Computed values

Within r2SCAN, GdTa2B6 (space group P63/mmc) is found to have a bulk modulus B_0 of 237 GPa.

hexagonal U3O8 was studied in r²SCAN+rVV10, where its bulk modulus B_0 equals 187 GPa.

Within r²SCAN+rVV10, Rb2PtF6 (space group P-3m1) is found to have a bulk modulus B_0 of 35 GPa.

Sc2MgCu2 (space group C2/m) (spin-paired calculation) was studied in r2SCAN, where its bulk modulus B_0 equals 65 GPa.

Within r2SCAN, LuAuCd (space group P-62m) is found to have a bulk modulus B_0 of 93 GPa.

Within r²SCAN+rVV10, beta-As2Te3 (space group R-3m) is found to have a bulk modulus B_0 of 34 GPa. As measured, it has a bulk modulus of 37 GPa (295 K, synchrotron powder XRD in a diamond anvil cell).

Na2GeBr4 (space group Cmmm) was studied in r²SCAN+rVV10, where its bulk modulus B_0 equals 18 GPa.

HfFeCo (space group Imma) was studied in r2SCAN, where its bulk modulus B_0 equals 167 GPa.

B6P (space group R-3m) was studied in PBE, where its bulk modulus B_0 equals 199 GPa. As measured, it has a bulk modulus of 192 GPa (rhombohedral, alpha-boron related, powder, 300 K, synchrotron X-ray diffraction in diamond anvil cell).

UCr2B6 (space group Immm) was studied in r2SCAN, where its bulk modulus B_0 equals 250 GPa.

Within r²SCAN+rVV10, SmMgN2S (space group P4/nmm) is found to have a bulk modulus B_0 of 46 GPa.

Li2Cd2Se3 (space group P-4m2) (spin-paired calculation) was studied in r2SCAN, where its bulk modulus B_0 equals 44 GPa.